DFT results

Calculations on PbCaSr₂Se₄ in P2/m, no. 10 with HSE yield a calculated energy band gap of 2.9 eV.
With r²SCAN, we obtain for the Ba₅Sb₄(001) surface in Cmce, no. 64 (thickness t = 13.5 Å) an E_surf of 0.4 J/m^2.
With PET-OMat-S (machine-learned potential), we obtain for C-site B (B_C) in TlTi₂C in P6₃/mmc, no. 194 (1/8 substitution) a substitution energy E_sub of 1.1 eV.
With r²SCAN, we obtain for the CdCs₂GeTe₄(100) surface in I4̄2m, no. 121 (thickness t = 9.0 Å) an E_surf of 0.2 J/m^2.
With GGA-PBEsol, we obtain for the elemental iron(111) surface in Fm3̄m, no. 225 (thickness t = 11.8 Å) (remark: doubtful) an E_surf of 3.0 J/m^2. Experiment gives Fe (δ, Im-3m) a mean surface energy of 2.22 J/m² (high temperature, printed temperature unit doubtful).
With r²SCAN, we obtain for Ti-site Ag (Ag_Ti) in Al₃Ru₆WTi₂ in P3̄m1, no. 164 (1/6 substitution) a near-Fermi-level density of states (DOS, window half-width ≈ 0.4 eV) of 0.286 states/eV per atom.
Calculations on Hf-site Mn (Mn_Hf) in AlB2-type hafnium diboride in P6/mmm, no. 191 (1/8 substitution) with HSE (remark: doubtful) yield a spin polarization near E_F of 34.93 %.
With PET-OMAD-S (machine-learned potential), we obtain for W₂TaZrC₄ in P2₁/m, no. 11 a formation energy from the elements of -0.4 eV per atom.
Calculations on F-site Cl (Cl_F) in Cs₃TeO₃F₃ in R3, no. 146 (1/9 substitution) with MS-B86bl (remark: doubtful: it includes the strain energy of another functional's geometry) yield a substitution energy E_sub of 1.8 eV.
Calculations on Fe₂Na₂OSe₂ in I4/mmm, no. 139 with r²SCAN yield a transverse acoustic velocity v_T in polycrystalline form of 2.576 km s⁻¹ and an elastic Debye temperature θ_D of 329.8 K. Measurements on it find a Debye temperature of 277 K (polycrystal, calorimetric, T^3 term of low-temperature heat capacity).
Calculations on the (110) surface of Ru2GeSn in P4/mmm (8.7 Å film) with GGA-PBEsol yield an electron work function of 4.7 eV.
With HSE, we obtain for Al₆Cu₂Ru in P3̄m1, no. 164 a calculated energy band gap of 0.0 eV.